Computed values

formula, space group, measured, functional, remark, result
CrFeAs2, P-3m1, -, LDA, doubtful: it includes the strain energy of another functional's geometry, ΔE_f -0.13 eV per atom
ZnCuSn2O6, Cm, -, PBE, -, average Cu-site bond length (4 nearest neighbors) 1.978 angstrom
ScNbO4 (scandium orthoniobate), I-4m2, "ScNbO4 (monoclinic wolframite-type, P2/c): band gap = 4.8 eV (powder, UV-vis diffuse reflectance)", PBE, -, theoretical band gap E_g 2.10 eV
W2Sn2Se7Te, P3m1, -, PBE, -, theoretical band gap E_g 0.00 eV